First-principles data

r2SCAN+D3(BJ) predicts that a nanosheet of indium monosulfide (R-3m) (1 layer) has a theoretical minimum direct band gap of 2.282 eV. As measured, bulk InS (Pnnm) has a smallest direct gap of 2.45 eV (single crystal, 290 K, electroreflectance).

PET-MAD-S 1.6 (machine-learned potential) gives a neutral C vacancy (next to 6 Ti) in HfTi2C2N (P3m1) (54-atom cell, from the pure elements) a ΔE_f of 1.48 eV.